DFT-r2SCAN gives Ba3MnN3 (P63/m, No. 176) a length of lattice vector a of 8.113 Å, a lattice parameter c of 5.521 Å, a D_calc of 5.371 g/cm3, a ⟨d_NN⟩ of 2.194 Å and a smallest interatomic separation of 1.723 Å. In experiments on it, a = 8.05 Å. DFT-PBEsol predicts that Fe2Co3Pt5 (P4/mmm) has a v_t (polycrystal) of 2.719 km/s and a Θ_D (elastic) of 382.6 K. DFT-PBEsol gives BaBF5 (Pmn21, No. 31) a conduction-band effective mass of 0.57 mₑ. HISS predicts that a neutral interstitial H atom (H_i) in VIr6Rh (P4/mmm, No. 123) (calculated in a cell of 32 atoms) has a mean density of states in a window of roughly ±0.4 eV centred on E_F of 0.599 states/eV per atom.